Computed values

DFT-PBEsol predicts that MgGeN2 [R3m, no. 160] (-1.2% biaxial strain parallel to (0001)) has a shear modulus (VRH average) of 70.78 GPa, an aggregate Young's modulus Y (VRH) of 183.5 GPa, an elastic constant C11 of 282.7 GPa, an elastic constant C12 of 105.0 GPa and an elastic constant C13 of 64.22 GPa. PET-OMAD-S (machine-learned potential) gives B1 LiCl a shear modulus (VRH average) of 23.37 GPa, an aggregate Young's modulus Y (VRH) of 57.05 GPa, an elastic constant C11 of 62.24 GPa, an elastic constant C12 of 19.95 GPa, an elastic constant C44 of 24.98 GPa and a Poisson's ratio from the Hill-averaged bulk and shear moduli of 0.221. When it is measured, the shear modulus is 19.3 GPa, the Young's modulus is 47.97 GPa (NaCl structure, polycrystal, 298 K, Voigt-Reuss-Hill average of single-crystal constants, from single-crystal elastic constants), the C11 is 49.27 GPa (single crystal, 300 K), the C12 is 22.8 GPa (rock-salt, single crystal, 298 K), the C44 is 24.6 GPa (single crystal, 300 K) and the Poisson's ratio is 0.245 (298 K). DFT-PBEsol predicts that dolomite-type MgB2SnO6 has a shear modulus (VRH average) of 84.35 GPa, an aggregate Young's modulus Y (VRH) of 212.4 GPa, an elastic constant C11 of 331.0 GPa, an elastic constant C12 of 104.2 GPa and an elastic constant C13 of 79.88 GPa. PET-OMAD-S (machine-learned potential) predicts that B1 ZrC (at 12 GPa) has a shear modulus (VRH average) of 161.6 GPa, an aggregate Young's modulus Y (VRH) of 401.0 GPa, an elastic constant C11 of 582.5 GPa, an elastic constant C12 of 95.69 GPa, an elastic constant C44 of 122.1 GPa and a Poisson's ratio from the Hill-averaged bulk and shear moduli of 0.241. In the lab, ZrC (Fm-3m) at ambient pressure shows a shear modulus of 164.5 GPa, a Young's modulus of 402 GPa (before irradiation), a C11 of 472 GPa (single crystal, 298 K, carbon-deficient, ZrC0.89 to ZrC0.94) and a C12 of 98.7 GPa (single crystal, 298 K, carbon-deficient, ZrC0.89 to ZrC0.94). In the lab, ZrC (cubic, Fm-3m) at ambient pressure shows a Poisson's ratio of 0.196 (293 K, polycrystal average from single-crystal data). In the lab, ZrC (rock salt, Fm-3m) at ambient pressure shows a C44 of 159.3 GPa (single crystal). DFT-PBEsol predicts that zinc-blende GaAs [F-43m] (+1.5% biaxial strain in the (001) plane) has a shear modulus (VRH average) of 42.09 GPa, an aggregate Young's modulus Y (VRH) of 103.8 GPa, an elastic strain energy of 3.288 meV atom⁻¹, a mean in-plane stress σ∥ (positive = tensile) of 1.661 GPa and a Poisson's ratio from the Hill-averaged bulk and shear moduli of 0.233. When unstrained GaAs (sphalerite, F-43m) is measured, the Poisson's ratio is 0.29. When unstrained GaAs (zincblende, F-43m) is measured, the shear modulus is 48.8 GPa (isotropic polycrystal average) and the Young's modulus is 120 GPa. PET-OMAD-S (machine-learned potential) predicts that Rh3Pd [Pm-3m, no. 221] has a shear modulus (VRH average) of 131.5 GPa, an aggregate Young's modulus Y (VRH) of 338.9 GPa, a highest Gamma-point phonon wavenumber of the calculated cell of 232.1 1/cm, a ΔH_mix from the Fm-3m end members Pd and Rh of 94.56 meV atom⁻¹, a Poisson's ratio from the Hill-averaged bulk and shear moduli of 0.289 and an aggregate compressional wave velocity VP of 5.940 km s⁻¹. DFT-PBEsol predicts that half-Heusler FeVSb has a shear modulus (VRH average) of 64.14 GPa, an aggregate Young's modulus Y (VRH) of 171.8 GPa, an elastic constant C11 of 310.4 GPa, an elastic constant C12 of 112.7 GPa and an elastic constant C44 of 47.68 GPa. DFT-PBEsol gives AlGa2N3 [I-4m2, no. 119] (+1% biaxial strain parallel to (001)) a shear modulus (VRH average) of 108.6 GPa, an aggregate Young's modulus Y (VRH) of 272.8 GPa, an elastic constant C11 of 364.2 GPa, an elastic constant C12 of 52.56 GPa and an elastic constant C13 of 148.0 GPa.